Calculated properties

Calculations on AlGa2N3 in Cmc2_1, No. 36 (on the lattice of AlIn2N3) with HSEsol yield a calculated band gap of 2.34 eV. Measurements on AlGa2N3 (alloy, P63mc) find a band gap of 4.09 eV (film, photoluminescence peak).

Calculations on NbAg7 in Fm-3m, No. 225 with DFT-LDA (remark: doubtful: a missing or small moment may come from starting with too little spin, or none) yield a density of states within about 0.2 eV of the Fermi level of 1.212 states/eV per atom.

Calculations on HfTa4MoSi4 in P4/m, No. 83 with r²SCAN yield a density of states within about 0.2 eV of the Fermi level of 0.553 states/eV per atom.

Calculations on RbLiGeF6 in P312, No. 149 with G0W0+BSE yield a binding energy of the lowest direct exciton of 3.213 eV, an energy of the lowest bright exciton of 8.577 eV and a refractive index at 589 nm with excitons of 1.383.

Calculations on MoCoGaC in P-3m1, No. 164 with HISS yield a density of states within about 0.2 eV of the Fermi level of 0.277 states/eV per atom.

With rev-vdW-DF2, we obtain for C4H12Br6O4Ta2 in P-1, No. 2 (at 1.5 GPa) a calculated smallest direct gap of 2.509 eV.

With GGA-PBEsol, we obtain for La5P4Sb in R-3m, No. 166 a density of states within about 0.2 eV of the Fermi level of 0.222 states/eV per atom.

Calculations on ZnGa2GeO6 in P-6m2 with r2SCAN+D3(BJ) yield a lattice constant a of 3.184 Å, a lattice constant c of 12.17 Å, a density of 5.806 g/cm³ and a mean distance to the nearest neighbour of 1.873 Å.

Calculations on CoCu3Pt4 in P4/mmm, No. 123 with GGA-PBEsol yield a calculated band gap of 0.00 eV.

Calculations on Mn6Co7 in R-3m, No. 166 with MEAM (force field) yield a lowest optical phonon at the zone centre (negative if imaginary) of 72.75 cm⁻¹.

With TASK, we obtain for CrPd2O6 in C2/m (spins ferromagnetic) a largest spin moment on one atom of 2.505 μB.

Calculations on ZrGaZn2 in I4/mmm, No. 139 with r²SCAN yield a volume of 16.9 Å³/atom.

With r²SCAN, we obtain for Pt2MoTeSe5 in Cm, No. 8 (remark: doubtful: it relaxed to a cell whose proportions differ from the given one's by over 8%) a shear modulus (Hill average) of 13.16 GPa, a Young's modulus (Hill average) of 33.89 GPa, a Poisson's ratio (Hill average) of 0.288, a longitudinal speed of sound in a polycrystal of 2.402 km/s and a transverse speed of sound in a polycrystal of 1.311 km/s.

Calculations on MnFeCo2Ni4 in Pmm2 (-4.5% biaxial strain in the (001) plane, other dimensions held) with revTPSS yield a net magnetic moment of 1.39 μB/atom.

Calculations on P4SeO7 in P-1, No. 2 (at 6 GPa) with PET-OMAD-S+D3(BJ) (machine-learned potential) yield a volume of 12.1 Å³/atom.

With r²SCAN, we obtain for Fe2Al9 in P2_1/c, No. 14 a volume of 14.9 Å³/atom.

With r²SCAN, we obtain for Mn3Co4Al in Fmmm, No. 69 a net magnetic moment of 1.51 μB/atom.

Calculations on manganese distannide in I4/mcm, No. 140 (+1.2% biaxial strain in the (110) plane) with r²SCAN yield a lattice constant a of 6.765 Å, a lattice constant c of 5.722 Å, a density of 7.416 g/cm³, a mean distance to the nearest neighbour of 2.890 Å, a shortest distance from Sn to its first shell of neighbours of 2.888 Å and a longest distance from Sn to its first shell of neighbours of 3.626 Å. Experimentally, unstrained MnSn2 (tI12, I4/mcm) has a = 6.66 Å.

With r²SCAN, we obtain for Fe4Pt3Ni in Pmmm a longitudinal speed of sound in a polycrystal of 4.889 km/s, a transverse speed of sound in a polycrystal of 2.518 km/s and an elastic Debye temperature of 354.5 K.

With PET-OMat-S+D3(BJ) (machine-learned potential), we obtain for C5H12Cl2N4OZn in P-1, No. 2 (at 3 GPa) a volume of 8.9 Å³/atom. Experimentally, C5H12Cl2N4OZn (P-1) at ambient pressure has a volume of 11.14 Å³/atom (100 K, diffraction).

With r²SCAN, we obtain for Pb2GeBeTe4 in Cmmm, No. 65 a formation energy of -0.08 eV/atom.

With HSE, we obtain for BaSn2Te3 in P-3m1, No. 164 (P3m1 order with 17% unlike pairs) a volume of 35.9 Å³/atom.

With r2SCAN+D3(BJ), we obtain for C4H6Te4 in P21/c (remark: doubtful: the cells may differ in a second way, such as a distortion that only some of them made, so their differences needn't come from the stated change) a shear modulus (Hill average) of 10.23 GPa and a Young's modulus (Hill average) of 26.11 GPa.

With r2SCANh, we obtain for C4Br6 in R-3m, No. 166 (at 4.5 GPa) a calculated band gap of 3.04 eV.